When monoclinic Ca2Os2SiGeC (No. 8) is calculated with HSE06, the volume is 17.7 Å³/atom. When monoclinic InSbSe (No. 6) is calculated with LDA, the volume is 31.8 Å³/atom. When NiAlGe (F-43m) (+2.4% uniaxial strain along [110]) is calculated with r2SCAN+SOC, the volume is 14.7 Å³/atom. We ran PET-OMAD-S (machine-learned potential) on tetragonal Ag2GaAlS4 (No. 82) and found that its volume is 20.8 Å³/atom. When SnGeSe4 (C2/m) (-0.75% biaxial strain in the (100) plane) is calculated with r2SCAN+D3(BJ), the volume is 24.4 Å³/atom. We ran PBEsol on LiAuTe (P63mc) and found that its volume is 21.7 Å³/atom. We ran HSE06 on trigonal dimolybdenum nitride (No. 162) and found that its volume is 11.9 Å³/atom. In experiments on Mo2N (I41/amd), the volume is 11.76 Å³/atom (diffraction). We ran r2SCAN+SOC on TaVGa2 (Amm2) (+0.8% biaxial strain in the (001) plane) and found that its volume is 15.4 Å³/atom. We ran HSE06 on tetragonal Ga2NAs (No. 115) and found that its volume is 16.3 Å³/atom. We ran HSE06 on Y2Pt2In (Immm) and found that its volume is 21.9 Å³/atom. When hexagonal ZrAgSn (No. 186) is calculated with MACE-MPA-0 (machine-learned potential), the volume is 21.4 Å³/atom. When tetragonal ordered Mg0.5Zn0.5O (No. 141) (-2.4% [001] uniaxial strain) is calculated with PBEsol, the volume is 9.5 Å³/atom.